- TaO2H in P4/mmm, tetragonal: SevenNet-0 (machine-learned potential) volume per atom 15.2 Å³/atom
- In3N2As in P3m1, trigonal: PBE volume per atom 20.0 Å³/atom
- Pb2ZrSnO6 in P4/mmm: PBE volume per atom 14.6 Å³/atom
- In2GaP3 in Imm2, -0.75% uniaxial strain along [100]: LDA volume per atom 22.9 Å³/atom
- Al2Cu in C2/m, monoclinic, +0.5% biaxial strain in the (001) plane: r2SCAN volume per atom 14.2 Å³/atom; vs experimental value: unstrained Al2Cu (I4/mcm): volume = 14.96 Å³/atom (diffraction)
- Ga2Te5 in I4/m, tetragonal: PBEsol volume per atom 30.1 Å³/atom
- TaMoSe2Te2 in P-6m2, hexagonal: LDA volume per atom 22.4 Å³/atom
- LaY2LuO6 in P3m1, trigonal, +3% uniaxial strain along [0001]: SevenNet-0+D3(BJ) (machine-learned potential) volume per atom 14.1 Å³/atom
- rock-salt TiN in Fm-3m: WC volume per atom 9.3 Å³/atom; vs experimental value: volume = 9.51 Å³/atom (diffraction)
- BaMnSb2 in I4/mmm, tetragonal, at 1.5 GPa: PBE volume per atom 29.4 Å³/atom; vs experimental value: BaMnSb2 (I4/mmm) at ambient pressure: volume = 31.22 Å³/atom (diffraction)
- La2IrCuSb4 in P-4m2, tetragonal: PET-OMat-S (machine-learned potential) volume per atom 25.4 Å³/atom
- TiWO5 in Amm2, orthorhombic: PET-OMat-S (machine-learned potential) volume per atom 13.4 Å³/atom
- Hf3Ir in P6_3/mmc, hexagonal, at 5 GPa: PET-MAD-S 1.6 (machine-learned potential) volume per atom 18.7 Å³/atom
- Zr4Co2B in Fd-3m, cubic: PBE volume per atom 17.0 Å³/atom
- alpha-quartz GeO2 in P3221: SevenNet-0 (machine-learned potential) volume per atom 14.3 Å³/atom; vs experimental value: volume = 13.53 Å³/atom (diffraction)
- AgBiO2 in R-3m, rhombohedral: PET-MAD-S 1.6 (machine-learned potential) volume per atom 15.3 Å³/atom
- Pb2SbBr in P3m1, trigonal, +1.5% biaxial strain in the (0001) plane: PBE volume per atom 39.9 Å³/atom
- ordered InP0.75As0.25 in Pmm2, orthorhombic: LDA volume per atom 25.4 Å³/atom
- FeCl2 in C2/m, monoclinic, +3% biaxial strain in the (001) plane: rev-vdW-DF2 (remark: not the ground state) volume per atom 21.4 Å³/atom; vs experimental value: unstrained FeCl2 (R-3m): volume = 21.91 Å³/atom (diffraction)
- Al2PAs in P3m1: SevenNet-0 (machine-learned potential) volume per atom 22.1 Å³/atom
- HgPbSTe in R3m, rhombohedral, at 2 GPa: PBE+D3(BJ) volume per atom 32.7 Å³/atom
- B1 BeS: PBE volume per atom 12.4 Å³/atom
- PbCu2S2 in I4/mmm, tetragonal: PBEsol volume per atom 17.3 Å³/atom
- BAlAsSb in Pmm2, +0.5% uniaxial strain along [010]: PET-OMAD-S (machine-learned potential) volume per atom 20.4 Å³/atom
- CaB6 in Pm-3m: MACE-MPA-0 (machine-learned potential) volume per atom 10.1 Å³/atom; vs experimental value: volume = 10.17 Å³/atom (diffraction)
- Sc2AlP3 in P-6m2, at 10 GPa: LDA volume per atom 16.0 Å³/atom
- W3VS8 in Imm2, orthorhombic, +0.5% uniaxial strain along [100]: LDA volume per atom 16.6 Å³/atom
- AgAl7 in Pmmm, orthorhombic: PBEsol volume per atom 16.3 Å³/atom
- ScTlS2 in P6_3/mmc, hexagonal, -1% biaxial strain in the (10-10) plane: LDA volume per atom 21.2 Å³/atom
- Li2SrNb2O7 in I4/mmm, -2% biaxial strain in the (001) plane: PET-OMat-S (machine-learned potential) volume per atom 12.2 Å³/atom; vs experimental value: unstrained Li2SrNb2O7 (I4/mmm): volume = 11.76 Å³/atom (diffraction)
- Ba4HfZr3O12 in Im-3m, cubic, -1% biaxial strain in the (001) plane: LDA volume per atom 14.1 Å³/atom
- ordered Cd0.75Mg0.25 in R-3m, rhombohedral: MACE-MPA-0 (machine-learned potential) volume per atom 22.7 Å³/atom; vs experimental value: Cd0.75Mg0.25 (P63/mmc): volume = 21.22 Å³/atom (diffraction)